| compound | symmetry | case | functional | remark | result | expt. |
|---|---|---|---|---|---|---|
| SbFeO3 | R3c | -0.5% biaxial strain in the (0001) plane | PBEsol | - | lattice parameter a 5.532 Å; cell length c 13.86 Å; theoretical density 6.121 g cm⁻³; mean distance to the closest neighbouring atom 1.952 Å; shortest Fe–X distance (X in the first shell) 1.917 Å; longest Fe bond length in the first coordination shell 2.137 Å | - |
| GaAlN₂ | R3m, no. 160 | - | LDA | - | theoretical Eg^dir 2.839 eV | - |
| Mn₂PI | Cm, no. 8 | uniaxial strain ε = -3% along [100] | PBE | - | magnetic moment per atom 0.00 μB per atom | - |
| In₂Ga₃P₅ | I4̄m2, no. 119 | - | PBE | - | theoretical Eg 0.92 eV | Ga0.6In0.4P (alloy, F-43m): band gap 1.85 eV (approximate, 30-35 nm film made by In ion implantation into GaP(111) and annealing) |
| TaSbSe₅ | I4mm, no. 107 | under 20 GPa | PBEsol | - | electronic density of states near the Fermi level (within about 0.2 eV) 0.556 states/eV per atom | - |
| Ge₇S₂Se₅ | Immm, no. 71 | - | PBE | - | formation energy -0.20 eV/atom | - |
| Fe₉PtPd₂ | Cmmm, no. 65 | under +3.6% shear between [100] and [010] | LDA | - | magnetic moment per atom 1.89 μB per atom | - |
| TaNbN₂ | P321, no. 150 | under uniaxial strain of +1.5% in the [11̄00] direction, other dimensions fixed | PBE | - | electronic density of states near the Fermi level (within about 0.4 eV) 0.122 states/eV per atom | - |
| Co₃Ni₂Si₁₀ | C2/m, no. 12 | - | PBEsol | - | formation energy -0.56 eV/atom | - |
| Sr₂TiNbO₆ | P4/mmm, no. 123 | uniaxial strain ε = -0.8% along [001] | r2SCAN | - | electronic density of states near the Fermi level (within about 0.2 eV) 0.196 states/eV per atom | - |
| TiZrN₂ | P4/mmm, no. 123 | under 2 GPa | PBE | - | wavenumber of the lowest-lying optical phonon at the Brillouin zone centre (negative if imaginary) 218.9 1/cm | - |
| h-WO₃ | P6/mmm, no. 191 | - | PBE | - | volume per atom 15.2 A^3/atom | volume 14.99 Å³/atom (diffraction) |
| LiMo₃Se₆ | P3̄m1, no. 164 | - | PBE+D3(BJ) | - | volume per atom 18.3 A^3/atom | - |
| NbSiC₂ | P3m1, no. 156 | - | PBEsol | - | volume per atom 12.1 A^3/atom | - |
| WReS4 | P-6m2 | - | rev-vdW-DF2 | - | electronic density of states near the Fermi level (within about 0.2 eV) 0.575 states/eV per atom; spin polarization around the Fermi energy 12.05 %; max. atomic spin moment ms 0.313 μB | - |
| Nb₃MoS₈ | Pmm2, no. 25 | - | GFN1-xTB (tight binding) | doubtful: it relaxed to a cell whose proportions differ from the given one's by over 8% | volume per atom 17.0 A^3/atom | - |
| Ga₂O₃ | P3₁21, no. 152 | - | PBEsol | doubtful | hole conductivity effective mass (directional harmonic mean) 1.808 m_e | - |
| HfZrTi₂Nb₂N₆ | P3m1, no. 156 | ε_biax = +2.4% in the (0001) plane | PBEsol | - | relative change in the (0001) interplanar spacing -2.307 % | - |
| InGaSe₂ | R3m, no. 160 | ε_biax = +1% in the (0001) plane | LDA | without LO-TO splitting | top zone-centre optical mode 267 1/cm | - |
| SnBiSbSe₄ | - | freestanding sheet | LDA | doubtful | E_vac − E_CBM 5.21 eV | - |
| Sc₂CO | R3̄m, no. 166 | ε_biax = +0.8% in the (0001) plane | MACE-MPA-0 (machine-learned potential) | - | volume per atom 12.2 A^3/atom | - |
| Zn₅S₃Se₂ | I4̄m2, no. 119 | - | r2SCAN | - | incompressibility 73 GPa | - |
| AsCl₃ | P2₁2₁2₁, no. 19 | uniaxial strain ε = -3% along [001] | MACE-MPA-0+D3(BJ) (machine-learned potential) | - | volume per atom 30.3 A^3/atom | - |
| SnGeSb₂Te₅ | P1, no. 1 | - | PBEsol | - | volume per atom 30.9 A^3/atom | - |